Simulation summary

CaSn$_3$O$_4$, atomically thin sheet, biaxial in-plane strain ε = +1%
functional: DFT (r2SCAN)
remark: doubtful
IP: 5.37 eV

Cr$_3$Fe$_3$Ni$_2$C$_2$ (P$\bar{4}$m2, No. 115), uniaxial strain ∥ [110]: -0.8%
functional: PET-OMat-S (machine-learned potential)
elastic strain energy: 0.417 meV/atom
stress along the uniaxial loading direction (positive for tension): -1.641 GPa

Sc$_8$YInN$_{10}$ (P$\bar{1}$, No. 2)
functional: MACE-MPA-0 (machine-learned potential)
remark: without LO-TO splitting
highest phonon wavenumber at q = 0 (without LO–TO splitting): 623 1/cm

GaInN$_2$ (P$\bar{6}$2m, No. 189)
functional: HSE06@PBE
computed minimum vertical band gap: 1.369 eV
experiment: In0.5Ga0.5N (alloy, wurtzite, P63mc): band gap 1.75 eV (film, 295 K, optical absorption)